formula & space group & case & functional & remark & mean atomic volume [Å³ per atom] & lab value \\
\hline
orthorhombic Mg$_2$SiO$_4$ (dimagnesium silicate) & Cmc2$_1$ & - & PBE0 & - & 9 & Mg2SiO4 (Pnma): volume = 10.34 Å³/atom (diffraction) \\
pyrochlore cadmium pyrotantalate & - & - & r2SCAN & - & 13 & volume = 12.71 Å³/atom (diffraction) \\
Ba2MgP2 & Cmc21 & - & r2SCAN & - & 31 & - \\
cubic Co$_3$S$_4$V & P$\bar{4}$3m & - & BEEF-vdW & - & 17 & - \\
orthorhombic Al$_4$Ni$_2$TaTi & Pmm2 & -1% uniaxial strain along [001] & EAM (force field) & doubtful: it relaxed to a cell whose proportions differ from the given one's by over 8% & 16 & - \\
trigonal O (oxygen) & P3$_2$21 & - & HSE06+D3 & - & 13 & - \\
A15 molybdenum & - & - & PET-MAD-S 1.6 (machine-learned potential) & - & 16 & Mo (Im-3m): volume = 15.57 Å³/atom (diffraction) \\
orthorhombic CGe$_3$Sn$_4$ & Amm2 & - & PBEsol & - & 25 & - \\
hexagonal InN$_2$Ti$_4$Zn & P$\bar{6}$m2 & -3% uniaxial strain along [1-100] & HSE06 & - & 13 & - \\
tetragonal Au$_2$ScZn & P4/mmm & - & PBEsol & - & 17 & - \\
tetragonal Au$_6$LiPd & I4/mmm & - & r2SCAN & - & 17 & - \\
tetragonal Rh$_5$Zn & P4/mmm & - & SOGGA & - & 13 & - \\